Simulation summary

- Ti2CN (R-3m, no. 166): isotropic Eliashberg theory in r2SCAN superconducting Tc within the isotropic approximation to Eliashberg theory 2.0 K
- Y3GaO6 (Cmc2_1, no. 36): Boltzmann equation in r2SCAN coherence fraction κC/(κP + κC) at 300 K from r2SCAN BTE calculations 7.71 %, anisotropy factor κ_lat(max)/κ_lat(min) at T = 300 K from the BTE with the r2SCAN meta-GGA 1.66, minimum over directions of the lattice thermal conductivity κl at 300 K from r2SCAN Boltzmann transport 4.38 W m-1 K-1, mean ratio of phonon line width to phonon frequency at 300 K (DFT-BTE, r2SCAN) 1.80 %, orientation-averaged phonon thermal conductivity at 300 K from r²SCAN Boltzmann transport calculations 5.75 W m-1 K-1
- SrSb (P-62m, no. 189), temperature: 300: DFT-HSE06 (remark: k-mesh untested) largest eigenvalue of the κl tensor at 300 K (HSE06 + BTE) 2.68 W m-1 K-1, isotropic average of κl at 300 K in the absence of isotopic disorder (HSE06 Boltzmann transport calculation) 2.61 W m-1 K-1, lattice thermal conductivity along the a axis at 300 K from the Boltzmann transport equation with HSE06 2.57 W m-1 K-1, b-axis lattice thermal conductivity at 300 K (HSE06, phonon BTE) 2.57 W m-1 K-1, κL,c (300 K, BTE, HSE06) 2.68 W m-1 K-1
- Y6N5F (C2/m, no. 12): DFT-r2SCAN bulk modulus 150 GPa
- (20-1) Sm2RhCu surface (P2_1/m, no. 11): DFT-r2SCAN surface energy 1.0 J/m²
- K2MnCr2S6 (C2/m, no. 12): DFT-r2SCAN elastic shear modulus 29 GPa, Young's modulus (Y) 73 GPa
- CdGaAsS (R3m, no. 160): DFT-r2SCAN lattice thermal conductivity along the a axis at 300 K from the Boltzmann transport equation with r2SCAN 14.61 W m-1 K-1, BTE-calculated b-direction phonon thermal conductivity κph at 300 K in r2SCAN 14.61 W m-1 K-1, r2SCAN BTE lattice thermal conductivity along c at 300 K 12.09 W m-1 K-1, thermal-conductivity-weighted median phonon mean free path at 300 K from r2SCAN BTE calculations 108.2 nm, direction-averaged phonon thermal conductivity of the isotopically pure crystal at 300 K from the Boltzmann transport equation with r2SCAN 14.23 W m-1 K-1, Γ_4ph/Γ_total of heat-carrying phonons at 300 K (r2SCAN, BTE) 16.0 %
- Ta2C (Pbcn, no. 60): DFT-r2SCAN elastic shear modulus 146 GPa, Young's modulus (Y) 373 GPa
- Lu2W3O12 (Pbcn): r2SCANh calculated direct gap Eg^dir 6.09 eV, crystal density 5.30 g/cm3, decomposition energy ΔEd (compound minus competing phases) -8 meV atom⁻¹
- Mg2GeSiP4 (I-4): AMSET without the carriers' screening of phonons (r2SCAN's bands fitted to HSE06's, with spin-orbit coupling) AMSET-calculated electron mobility μe at 900 K 39 cm² V⁻¹ s⁻¹, peak n-type thermoelectric power factor S²σ at 900 K from AMSET 22.5 μW/(cm K²), AMSET-predicted Seebeck coefficient α at 900 K for 10¹⁹ cm⁻³ electron doping -401 uV/K, peak dimensionless figure of merit for electron carriers at 900 K with an assumed phonon thermal conductivity κph 1.09, μe (AMSET, 900 K, second-best axis) 35 cm² V⁻¹ s⁻¹, polar optical phonon scattering rate of electrons in the pure crystal at 900 K 79.5 per ps
- Sr3V3Sb2O14 (P-1, no. 2): DFT-r2SCAN crystal density 4.53 g/cm3, decomposition energy ΔEd (compound minus competing phases) 56 meV atom⁻¹, cohesive energy (E_coh) 5.50 eV atom⁻¹
- Pb2MgWO6 (Fm-3m), (110) surface: DFT-r2SCAN surface energy 0.8 J/m²
- Mg2NiNb2O8 (C2/c, no. 15): DFT-r2SCAN elastic shear modulus 72 GPa, Young's modulus (Y) 188 GPa
- LaPdBi (F-43m, no. 216): DFT-HSE06 calculated direct gap Eg^dir 0.90 eV, crystal density 9.16 g/cm3, decomposition energy ΔEd (compound minus competing phases) -132 meV atom⁻¹
- Cd2ZnSe2S (Cmc21): DFT-r2SCAN formation energy from the elements -0.8 eV atom⁻¹
- MgGeAs2 (I-42d), start: r²SCAN, carriers: electrons: G0W0@r2SCAN, with spin-orbit coupling where it matters, averaged at 300 K mean G₀W₀ electron effective mass 0.12 m_0
- PdAsSe (P213): DFT-r2SCAN cell volume per atom 19 A^3/atom; vs experimental value: volume 18.87 Å³/atom (diffraction)
- CaSc2O4 (Pnma, no. 62), temperature: 300: Boltzmann equation in r2SCAN orientation-averaged phonon thermal conductivity at 300 K from r²SCAN Boltzmann transport calculations 6.98 W m-1 K-1, lowest directional κL at 300 K (r2SCAN) 4.77 W m-1 K-1, κph anisotropy (most conductive over least conductive direction) at T = 300 K in r2SCAN 2.37, mean fractional phonon linewidth ⟨Γ/ω⟩ at T = 300 K from r²SCAN 1.8 %, coherence fraction κC/(κP + κC) at 300 K from r2SCAN BTE calculations 9.77 %
- Ag2ZnSiS4 (Pc, no. 7): r2SCAN+rVV10 cell volume per atom 21 A^3/atom
- Zn3SbI3 (Pm, no. 6): r2SCAN+rVV10 total magnetic moment per atom 0.0 μB per atom
- La3SbSe2 (Immm): DFT-PBEsol bulk modulus 69 GPa
- Cs2Zr(BO3)2 (R-3m): HSE06, with r2SCAN's spin-orbit correction calculated photodiode band gap 5.22 eV
- sulvanite-type Cu3TaSe4 (P-43m): AMSET without the carriers' screening of phonons (r2SCAN's bands fitted to HSE06's, with spin-orbit coupling) AMSET-predicted Seebeck coefficient α at 600 K for 10¹⁹ cm⁻³ electron doping -527 uV/K, polar optical phonon scattering rate of electrons in the pure crystal at 600 K 21.3 per ps, relative contribution of polar optical phonons to electron scattering in the pure crystal at 600 K 67 %
- NaGaS2 (I-42d, no. 122): DFT-HSE06 calculated direct gap Eg^dir 3.81 eV, calculated band gap including spin-orbit coupling 3.80 eV, crystal density 2.81 g/cm3, decomposition energy ΔEd (compound minus competing phases) -38 meV atom⁻¹